PBEsol predicts that Zr3Cd3Cu2 intermetallic [No. 189] has a volume of 18.6 Å³ per atom.

TM gives the lead zirconium oxide PbZrO3 [No. 167] a volume of 14.2 Å³ per atom. When PbZrO3 (Pbam) is measured, the volume is 14.25 Å³/atom (300 K, diffraction).

PET-OMAD-S (machine-learned potential) predicts that MgAg2Zn intermetallic [No. 225] has a volume of 16.2 Å³ per atom. In the lab, it shows a volume of 16.78 Å³/atom (diffraction).

PET-OMAD-S (machine-learned potential) predicts that the copper silver vanadium telluride CuAg2VTe4 [No. 111] has a volume of 29.1 Å³ per atom.